Within PBEsol, V2Al5Ge5 (Cmcm) is found to have a bulk modulus B0 of 106 GPa. Within r2SCAN+rVV10, D03 TaW3 is found to have a bulk modulus B0 of 298 GPa. Within r2SCAN, Ni19Ge12 (C2) is found to have a bulk modulus B0 of 172 GPa. Ca2Ni21B6 (Fm-3m) was studied in r2SCAN, where its bulk modulus B0 equals 200 GPa. Within r2SCAN+U, Ba16Co15SbO48 (P-1) is found to have a bulk modulus B0 of 92 GPa. Within r2SCAN, Ti3NiZn2 (P4/mmm) is found to have a bulk modulus B0 of 129 GPa. TbScGe (I4/mmm) was studied in r2SCAN, where its bulk modulus B0 equals 76 GPa. Within r2SCAN+U, Zn2FeGaTi2(PO4)6 (R3) is found to have a bulk modulus B0 of 150 GPa. Within r2SCAN, TaMoN2 (Pmmn) is found to have a bulk modulus B0 of 354 GPa. Y2Hf2N3 (C2/m) was studied in r2SCAN, where its bulk modulus B0 equals 166 GPa. Within r2SCAN+rVV10, La2InBi4 (P-4m2) is found to have a bulk modulus B0 of 50 GPa. Within r2SCAN, Ho2InSe (Cmcm) is found to have a bulk modulus B0 of 74 GPa. ScTa2C3 (Immm) was studied in r2SCAN, where its bulk modulus B0 equals 282 GPa. MnTiO3-II was studied in r2SCAN+U, where its bulk modulus B0 equals 172 GPa. In the lab, it shows a bulk modulus of 179 GPa (powder, 300 K, X-ray diffraction in a diamond anvil cell). Dy4As3S (I4/mmm) was studied in r2SCAN, where its bulk modulus B0 equals 89 GPa. Within r2SCAN, NbNi47Ge16 (I4/mmm) is found to have a bulk modulus B0 of 213 GPa.